First-principles data

Task: estimate the AM05 result for Al3Ni4 [I4/mmm].
Answer: mean density of states in a window of roughly ±0.2 eV centred on EF 0.607 states/eV per atom

Q: What does N12 give for Cu4Ga [I4/m]?
A: The mean density of states in a window of roughly ±0.2 eV centred on EF is 0.284 states/eV per atom.

Task: estimate the DFT-HSE06 result for W3Au [Pm-3n, cubic] (+1.6% [111] uniaxial strain, lateral dimensions fixed) (remark: doubtful).
Answer: mean density of states in a window of roughly ±0.2 eV centred on EF 0.622 states/eV per atom

Task: estimate the DFT-HSE06 result for Fe2PtPdNi4 [P4/mmm, tetragonal].
Answer: mean density of states in a window of roughly ±0.2 eV centred on EF 0.259 states/eV per atom, spin polarisation in the vicinity of the Fermi level -49.52 % and maximum site-projected spin moment 3.615 μ_B

Q: What does vdW-DF give for Mo2ReSSe5 [Cm, monoclinic]?
A: The mean density of states in a window of roughly ±0.2 eV centred on EF is 0.579 states/eV per atom.

Task: estimate the TPSS result for Ca2HfZr3Ir4 [C222].
Answer: mean density of states in a window of roughly ±0.2 eV centred on EF 0.703 states/eV per atom

Task: estimate the PBEsol+D3(BJ) result for Li7Ag2 [P-31m, trigonal].
Answer: mean density of states in a window of roughly ±0.2 eV centred on EF 0.360 states/eV per atom

Task: estimate the LDA+SOC result for TiRuNi2Ge2 [P4mm, tetragonal].
Answer: mean density of states in a window of roughly ±0.2 eV centred on EF 1.095 states/eV per atom

Q: What does DFT-HSE06 give for indium(I) selenide [P63/mmc, hexagonal]?
A: The mean density of states in a window of roughly ±0.2 eV centred on EF is 0.245 states/eV per atom.

Q: What does PBEsol+SOC give for ordered Sr0.25Ca0.75Mg [P4/mmm, tetragonal]?
A: The mean density of states in a window of roughly ±0.2 eV centred on EF is 0.882 states/eV per atom.

Q: What does DFT (LDA) give for iron monoaluminide [Pm-3m, cubic]?
A: The mean density of states in a window of roughly ±0.2 eV centred on EF is 1.141 states/eV per atom, the ⟨vF⟩ is 3.213 10⁵ m/s, the spin polarisation in the vicinity of the Fermi level is -54.23 % and the maximum site-projected spin moment is 0.606 μ_B.
As measured, FeAl (Pm-3m) has an ordered moment of 0 μB (for Fe).

Task: estimate the vdW-DF3-opt2 result for Al3Te2Se2 [C2/m].
Answer: mean density of states in a window of roughly ±0.2 eV centred on EF 0.225 states/eV per atom